{"formula": "Ba2CaS3(100) slab", "sg": "Immm, orthorhombic", "case": "6.4 Å film", "xc": "N12-SX", "calculated minimum direct energy gap [eV]": 2.102}
{"formula": "LaLuO3", "sg": "P3m1, trigonal", "xc": "DFT (PBEsol)", "calculated minimum direct energy gap [eV]": 4.331, "experiment": "LaLuO3 (perovskite, Pnma): optical gap = 5.6 eV"}
{"formula": "Cs2PoI6(111) slab", "sg": "Fm-3m, cubic", "case": "6.8 Å film", "xc": "BLYP+D3(BJ)", "calculated minimum direct energy gap [eV]": 1.505}
{"formula": "SnS2", "sg": "I-42d", "case": "(110) surface, 8.1 Å film", "xc": "DFT (PBEsol)", "calculated minimum direct energy gap [eV]": 1.618, "experiment": "bulk SnS2 (P-3m1): smallest direct gap = 2.88 eV (optical measurement)"}
{"formula": "Ag2GeSiS4", "sg": "Pmn21, orthorhombic", "xc": "HSE06 hybrid DFT", "calculated minimum direct energy gap [eV]": 2.881}
{"formula": "HfMo2O8", "sg": "P-3m1", "case": "sheet, 2 layers", "xc": "HSE06 hybrid DFT", "calculated minimum direct energy gap [eV]": 4.891}
{"formula": "Zr2TiS4Se2", "sg": "Cm, monoclinic", "xc": "optB88-vdW", "calculated minimum direct energy gap [eV]": 0.490}
{"formula": "ZrSn2Se6", "sg": "P-31m, trigonal", "case": "two-dimensional (2D) nanosheet, 2 layers", "xc": "HSE06+D3", "calculated minimum direct energy gap [eV]": 1.243}
{"formula": "Pb3SnSe4(010) slab", "sg": "C2/m, monoclinic", "case": "8.6 Å film", "xc": "DFT (PBEsol)", "calculated minimum direct energy gap [eV]": 0.860}
{"formula": "SnPt2O6", "sg": "C2/m, monoclinic", "xc": "HISS+SOC", "calculated minimum direct energy gap [eV]": 4.540, "harmonic mean of the directional hole effective masses [m_0]": 2.449}
{"formula": "Ga4Al2AsSb5", "sg": "C2, monoclinic", "xc": "HSE06 hybrid DFT", "calculated minimum direct energy gap [eV]": 1.126}
{"formula": "GeAs2Te4", "sg": "R-3m, rhombohedral", "case": "two-dimensional (2D) nanosheet, 2 layers", "xc": "r2SCAN meta-GGA", "calculated minimum direct energy gap [eV]": 0.532}
{"formula": "Ga5P3As2(100) slab", "sg": "C2, monoclinic", "case": "17.5 Å film", "xc": "HSE06@PBE", "calculated minimum direct energy gap [eV]": 1.752, "experiment": "GaP0.6As0.4 (alloy, F-43m): smallest direct gap = 2.16 eV (polycrystal, 1e+17 carriers per cm³, 300 K, electroreflectance)"}
{"formula": "Rb2AuCl(10-10) slab", "sg": "R-3m, rhombohedral", "case": "6.8 Å film", "xc": "mBEEF", "calculated minimum direct energy gap [eV]": 1.601}
{"formula": "InGaSe3", "sg": "P21/m, monoclinic", "case": "two-dimensional (2D) nanosheet, 3 layers", "xc": "HSE12", "calculated minimum direct energy gap [eV]": 2.146}
{"formula": "WMoS3Se", "sg": "C2/m", "case": "sheet, 3 layers", "xc": "HSEsol", "calculated minimum direct energy gap [eV]": 1.950, "harmonic mean of the directional hole effective masses [m_0]": 0.766}